monoclinic ordered Ge0.75Si0.25 (Cm, no. 8) by PBEsol+SOC (remark: doubtful: it includes the strain energy of another functional's geometry) => enthalpy of formation 0.03 eV/atom
monoclinic BiSbTe3 (P2/m, no. 10), 2D sheet, 2 layers by PBE0@PBE => calculated band gap E_g 1.17 eV
OsSe2 (Pnnm) by PBEsol => V/N 18.3 Å^3/atom [lab value: OsSe2 (Pa-3): volume 17.52 Å³/atom (diffraction)]
monoclinic SO6I2 (C2/c, no. 15) by PBEsol (remark: doubtful: it includes the strain energy of another functional's geometry) => enthalpy of formation -0.85 eV/atom
hexagonal PbCd(11-20) surface (P-6m2, no. 187), 6.8 Å film by WC (remark: doubtful) => average DOS within approximately ±0.2 eV of the Fermi level 0.346 states/eV per atom
monoclinic PbBaGe2 (C2/m, no. 12) by LDA (remark: doubtful) => average DOS within approximately ±0.4 eV of the Fermi level 0.452 states/eV per atom
MoPt2-type Pt2V(001) surface, 16.8 Å film by r2SCAN (remark: doubtful: it includes the strain energy of another functional's geometry) => surface formation energy 2.45 J m⁻²
PbFI, sheet, under +1.5% of biaxial strain in its plane by PBE => valence band maximum below the vacuum level 6.63 eV
orthorhombic NiRuSi2(010) surface (Pmn21, no. 31), 16.4 Å film by r2SCAN => vacuum work function 4.59 eV
orthorhombic In5NP3As(010) surface (Imm2, no. 44), 8.2 Å film by LDA (remark: doubtful: it includes the strain energy of another functional's geometry) => surface formation energy 0.74 J m⁻²
CdZnS2 (P3m1), neutral Zn vacancy, 36-atom cell, from the pure elements by PBE => E_f 3.95 eV
monoclinic ordered In0.8Ga0.2Te (C2/m, no. 12) by MACE-MPA-0 (machine-learned potential) => isotropic shear modulus μ (Hill approximation) 16.46 GPa, isotropic Young's modulus in the Voigt–Reuss–Hill (VRH) scheme 42.98 GPa, Poisson's ratio (Voigt–Reuss–Hill average) 0.306, polycrystalline longitudinal sound velocity 3.020 km/s, aggregate shear-wave velocity V_S 1.597 km/s, Debye temperature Θ_D from the average sound velocity 171.0 K
orthorhombic aluminum thiophosphate (I222, no. 23), I_S defect, 4.17% I by optB88-vdW => calculated largest energy gap near the Fermi level 1.145 eV, calculated HOMO-LUMO gap 0.430 eV
strontium monosilicide, (100)-oriented slab, about 9 Å thick, with Ca for the outermost Sr by LDA => vacuum work function 3.60 eV
rhombohedral Hg2AsI (R3m, no. 160), neutral Va_I defect, 28-atom cell by PBE => average outward displacement of the defect's nearest neighbors 0.447 Å, largest host-atom relaxation distance 0.478 Å
monoclinic In6TeSe2S3 (Cm, no. 8), 2D sheet, 2 layers by HSE06 => calculated band gap E_g 1.80 eV
monoclinic Al2CuAg2(001) surface (C2/m, no. 12), 9.3 Å film by PBE => vacuum work function 4.17 eV
CaZrAl2Pb2 (I4mm) by LDA => lattice parameter a 4.260 Å, cell length c 14.68 Å, mass per unit volume 7.475 g/cm^3, mean nearest-neighbor separation 2.941 Å, shortest interatomic distance 2.920 Å
hexagonal MoSeTe (P63mc, no. 186) by r2SCAN => calculated largest energy gap near the Fermi level 0.772 eV, calculated HOMO-LUMO gap 0.772 eV
monoclinic Sn3SSe5 (Cm, no. 8), 2D sheet, 4 layers by PBEsol+D3 (remark: doubtful) => valence band maximum below the vacuum level 5.75 eV
1T-hafnium diselenide, 2D sheet, 4 layers by PBE+D3(BJ) => EA 5.08 eV
rhombohedral lithium nitrate (R-3c, no. 167), neutral Va_N defect, 40-atom cell by PBEsol => net spin magnetisation per cell 1 Bohr magnetons, highest spin magnetic moment among all atomic sites 0.340 Bohr magnetons
monoclinic GeCSi6(010) surface (Cm, no. 8), 9.1 Å film by LDA => vacuum work function 4.96 eV
trigonal Al2SrSi2(10-11) surface (P-3m1, no. 164), 9.7 Å film by r2SCAN => vacuum work function 3.50 eV
α-LiAlO2 (R-3m), (11-20) surface, 7.0 Å film by PBE0@PBE => calculated band gap E_g 5.66 eV
MgCdZnO3 (P3m1), (11-20) surface, 9.3 Å film by PBEsol => mean nearest-neighbor separation 2.039 Å, vertical distance between the film's topmost and bottommost nuclei 8.117 Å, shortest interatomic distance 1.891 Å
Ti3Cr2N5 (C2/m) by LDA => average DOS within approximately ±0.4 eV of the Fermi level 0.447 states/eV per atom, spin polarization P close to the Fermi level -4.64 %, highest spin magnetic moment among all atomic sites 2.099 Bohr magnetons
tetragonal Ta3Ga2(100) surface (P4/mbm, no. 127), 13.7 Å film by optB88-vdW => average DOS within approximately ±0.2 eV of the Fermi level 0.590 states/eV per atom
zinc blende gallium phosphide(110) surface (F-43m, no. 216), 3.8 Å film by LDA => valence band maximum below the vacuum level 5.72 eV [lab value: ionisation energy 6.01 eV ((110) face)]
orthorhombic LiC(100) surface (Immm, no. 71), 5.4 Å film by PBE => valence band maximum below the vacuum level 5.94 eV
rhombohedral ordered Sn0.5Ge0.5(0001) surface (R-3m, no. 166), 7.2 Å film, hydrogen-capped by PBE => distance between the slab's top and bottom atomic planes, not counting H 4.170 Å, d_min (non-H atoms only) 2.479 Å
SiO2 (Imma), neutral Si vacancy, 36-atom cell, O-rich by r2SCAN (remark: doubtful: it includes the strain energy of another functional's geometry) => E_f 8.11 eV